Calculated properties

Task: estimate the PET-OMat-S (machine-learned potential) result for Al<sub>3</sub>Hf<sub>2</sub> [Fdd2, No. 43].
Answer: atomic volume 18 Å³/atom

Q: What does SevenNet-l3i5 (machine-learned potential) give for oP10-iron tetraboride?
A: The atomic volume is 7 Å³/atom.
In the lab, it shows a volume of 7.28 Å³/atom (diffraction).

Q: What does GGA-PBE give for TaLaSr<sub>2</sub>As<sub>4</sub> [C2/m, No. 12]?
A: The atomic volume is 27 Å³/atom.

Q: What does SevenNet-0 (machine-learned potential) give for Ni<sub>3</sub>Pd<sub>2</sub>Ir<sub>3</sub>Si<sub>4</sub> [Pm, No. 6]?
A: The atomic volume is 13 Å³/atom.

Q: What does PBEsol+D3 give for Cd<sub>2</sub>BaP<sub>2</sub> [C2/m, No. 12]?
A: The atomic volume is 24 Å³/atom.

Task: estimate the MACE-MPA-0 (machine-learned potential) result for Sn<sub>2</sub>Ni<sub>3</sub>Sb<sub>2</sub> [C2/m, No. 12].
Answer: atomic volume 19 Å³/atom

Q: What does GGA-PBE give for vacancy-ordered double perovskite cesium tellurium iodide?
A: The atomic volume is 50 Å³/atom.

Task: estimate the GGA-PBEsol result for Zr3Al [Pm-3m].
Answer: atomic volume 20 Å³/atom
In the lab, it shows a volume of 21.18 Å³/atom (diffraction).

Task: estimate the MACE-MPA-0+D3(BJ) (machine-learned potential) result for β-hafnium nitride chloride.
Answer: atomic volume 17 Å³/atom

Q: What does GGA-PBE give for cristobalite silica [P4<sub>1</sub>2<sub>1</sub>2, No. 92]?
A: The atomic volume is 15 Å³/atom.
Experimentally, it has a volume of 14.27 Å³/atom (diffraction).

Task: estimate the GGA-PBE result for ordered In0.5Al0.25Ga0.25P [No. 8].
Answer: atomic volume 23 Å³/atom

Task: estimate the r²SCAN result for WNb<sub>3</sub> [Fm-3m, No. 225].
Answer: atomic volume 17 Å³/atom

Task: estimate the DFT-LDA result for YScAl2O6 [R3].
Answer: atomic volume 10 Å³/atom

Q: What does GGA-PBE give for MoHfN<sub>2</sub> [P-6m2, No. 187]?
A: The atomic volume is 11 Å³/atom.

Task: estimate the GGA-PBE result for aluminum phosphate [P2<sub>1</sub>, No. 4].
Answer: atomic volume 16 Å³/atom
As measured, AlPO4 (P3121) has a volume of 12.89 Å³/atom (diffraction).

Task: estimate the SevenNet-0 (machine-learned potential) result for BaPbSn2O6 [I-42m].
Answer: atomic volume 14 Å³/atom

Task: estimate the SevenNet-l3i5 (machine-learned potential) result for erbium tantalate [I-4m2, No. 119].
Answer: atomic volume 15 Å³/atom
Experiment gives ErTaO4 (P2/c) a volume of 12.17 Å³/atom (diffraction).

Q: What does PET-OMAD-S (machine-learned potential) give for Ag<sub>3</sub>Mg [I4/mmm, No. 139]?
A: The atomic volume is 17 Å³/atom.
Measurements on Ag3Mg (Pm-3m) find a volume of 17.34 Å³/atom (diffraction).

Task: estimate the PET-OMat-S (machine-learned potential) result for hexagonal WSi2 [P6222].
Answer: atomic volume 14 Å³/atom
Measurements on WSi2 (I4/mmm) find a volume of 13.48 Å³/atom (diffraction).

Q: What does MEAM (force field) give for tungsten?
A: The atomic volume is 16 Å³/atom.
As measured, W (Im-3m) has a volume of 15.85 Å³/atom (298 K, diffraction).

Q: What does GFN1-xTB (tight binding) give for SnSi2Ge [P3m1]?
A: The atomic volume is 25 Å³/atom.

Task: estimate the GGA-PBEsol result for Zn<sub>4</sub>Te<sub>3</sub>Se [P-43m, No. 215].
Answer: atomic volume 27 Å³/atom

Q: What does MACE-MPA-0 (machine-learned potential) give for VTiGe<sub>4</sub> [F222, No. 22]?
A: The atomic volume is 15 Å³/atom.

Task: estimate the RPBE result for Zn<sub>3</sub>Be<sub>3</sub>Se<sub>3</sub>Te<sub>2</sub>S [P31m, No. 157].
Answer: atomic volume 22 Å³/atom